Calculated properties

Within DFT-r2SCAN, AuAlSTe (I2$_{1}$2$_{1}$2$_{1}$, No. 24) is found to have a calculated VBM–CBM gap of 0.72 eV.
Al$_{4}$B$_{2}$N$_{4}$AsP (Cm, No. 8) was studied in DFT-PBEsol, where its hole effective mass m$_{h}$* harmonically averaged over directions equals 0.394 m_0, its isotropic shear modulus μ (Hill approximation) equals 98.68 GPa, its Hill Young's modulus E$_{H}$ equals 249.2 GPa, its ν$_{H}$ equals 0.263 and its calculated Vickers hardness (empirical relation) equals 14.90 GPa.
Ti (P6/mmm, No. 191) (uniaxial strain ε = +0.5% along [0001]) was studied in DFT-PBEsol, where its mean Fermi speed equals 2.310 10⁵ m/s, its E(ε) − E(0) equals 0.339 meV/atom and its uniaxial tensile stress (negative in compression) equals 1.183 GPa.
Within PET-MAD-S 1.6 (machine-learned potential), ZnSnCl$_{6}$ (R$\bar{3}$, No. 148) is found to have an isotropic shear modulus μ (Hill approximation) of 20.84 GPa, a Hill Young's modulus E$_{H}$ of 52.19 GPa, an elastic stiffness constant C$_{11}$ of 57.05 GPa, an elastic stiffness constant C$_{12}$ of 16.04 GPa, an elastic stiffness constant C$_{13}$ of 24.20 GPa and an elastic stiffness constant C$_{33}$ of 79.42 GPa.
Ti$_{2}$O$_{3}$ (Ia$\bar{3}$, No. 206) was studied in DFT-r2SCAN, where its volume per atom equals 10.7 Å³ per atom. In experiments on Ti2O3 (R-3c), the volume is 10.44 Å³/atom (diffraction).
InVO$_{4}$-III was studied in PET-OMat-S (machine-learned potential), where its isotropic shear modulus μ (Hill approximation) equals 39.51 GPa, its Hill Young's modulus E$_{H}$ equals 101.0 GPa, its ν$_{H}$ equals 0.278, its v$_{L}$ (polycrystal) equals 5.391 km/s, its transverse sound velocity v$_{t}$ of the polycrystalline aggregate equals 2.988 km/s and its Debye temperature from elastic constants equals 407.6 K.
PuGa$_{3}$ (Pm$\bar{3}$m, No. 221) was studied in DFT (LDA), where its compression modulus equals 97 GPa.
WAu$_{5}$ (P$\bar{6}$2m, No. 189) was studied in PET-OMat-S (machine-learned potential) (remark: without LO-TO splitting), where its ω$_{max}$(Γ) equals 150 cm^-1.